DFT results

r²SCAN+D3(BJ)-ATM+SOC gives LuScIn2N4 (I4/mmm) (at 8 GPa) a V/N of 12.0 Å3/atom.

SevenNet-0 (machine-learned potential) gives HfPdAgAl (F-43m) (at 10 GPa) a frequency of the lowest Γ-point optical mode (negative values denote imaginary frequencies) of 109.2 cm^-1.

HSE06 predicts that trigonal Re2PbO6 (P-31m) (remark: doubtful) has a calculated bandgap of 0.23 eV.

HSE06 predicts that hexagonal Cr2CSn (P6_3/mmc) (remark: doubtful; without LO-TO splitting) has a top zone-centre optical mode of 440 cm^-1.

GGA-PBEsol predicts that hexagonal CuTiGe (P-62m) has a bulk elastic modulus of 150 GPa.

GGA-PBEsol gives NaAcTe2 (P63/mmc) a V/N of 36.7 Å3/atom.

rVV10 predicts that Mo4S3SeTe4 (P3m1) (+0.8% biaxial strain in the (0001) plane) has a calculated bandgap of 0.00 eV.

HSE06 gives hexagonal ZrScN (P-6m2) (-0.75% biaxial strain in the (11-20) plane) a density of states N(E) averaged over approximately E_F ± 0.2 eV of 0.217 states/eV per atom, a strain energy per atom of 1.600 meV/atom and an avg. in-plane stress (+ = tension) of -2.217 GPa.

BEEF-vdW predicts that tetragonal Ga2MgGeN4 (I-42m) (-1.5% uniaxial strain along [001]) has a calculated direct band gap of 1.979 eV.

LDA gives trigonal Zn2CdMg3Se6 (P3m1) (remark: doubtful: it includes the strain energy of another functional's geometry) an E_form of -0.90 eV atom⁻¹.

r²SCAN predicts that Sr2CdAs2 (Cmc21) has a V/N of 29.0 Å3/atom. Measurements on it find a volume of 28.52 Å³/atom (150 K, diffraction).

r²SCAN gives tetragonal AlGaBeSe4 (I-4) (-1.6% biaxial strain in the (001) plane) a frequency of the lowest Γ-point optical mode (negative values denote imaginary frequencies) of 97.27 cm^-1.

GGA-PBEsol predicts that C54 titanium digermanide (+2% biaxial strain in the (100) plane) has a calculated bandgap of 0.00 eV. When unstrained TiGe2 (Fddd) is measured, the band gap is 0 eV (metallic, no gap).

HSE06 predicts that tetragonal ZnRu3V2 (P4/mmm) (remark: without LO-TO splitting) has a top zone-centre optical mode of 364 cm^-1.

BEEF-vdW predicts that CdI2-type silicon disulfide (-1% uniaxial strain along [11-20]) has a strain energy per atom of 1.172 meV/atom and a σ_uniaxial (tensile > 0) of -1.836 GPa.

r²SCAN gives HgZn4SeTe4 (Cm) (+0.75% biaxial strain in the (001) plane) a strain energy per atom of 0.672 meV/atom and an avg. in-plane stress (+ = tension) of 0.499 GPa.

r²SCAN+rVV10 gives tetragonal Ga3Al3Ni4Mo2 (I4/mmm) a density of states N(E) averaged over approximately E_F ± 0.4 eV of 0.456 states/eV per atom.

GGA-PBEsol gives K2SnNbO6 (Fm-3m) a Voigt-Reuss-Hill Poisson ratio ν_VRH of 0.262, a polycrystalline P-wave velocity of 7.526 km s⁻¹, a transverse wave speed c_T in a polycrystalline solid of 4.276 km s⁻¹ and a Debye characteristic temperature from elastic data of 599.3 K.

BLYP predicts that hexagonal Rh6AlSi4 (P-6m2) has a density of states N(E) averaged over approximately E_F ± 0.4 eV of 0.461 states/eV per atom.

GGA-PBEsol predicts that SrAgPdSi2 (I-4m2) (remark: without LO-TO splitting) has a top zone-centre optical mode of 361 cm^-1.

rVV10 predicts that monoclinic ZrHfS2Se2 (Cm) (+1% uniaxial strain along [010]) (remark: without LO-TO splitting) has a top zone-centre optical mode of 290 cm^-1.

SevenNet-l3i5 (machine-learned potential) predicts that monoclinic YLa5Cl6 (Cm) (remark: doubtful: it includes the strain energy of another functional's geometry) has an E_form of -1.49 eV atom⁻¹.

r²SCAN predicts that monoclinic CdZnMg2Se4 (Cm) has an average electron effective mass of 0.17 m₀.

GGA-PBEsol predicts that monoclinic AgLaSrSe3 (C2/m) has an E_form of -1.53 eV atom⁻¹.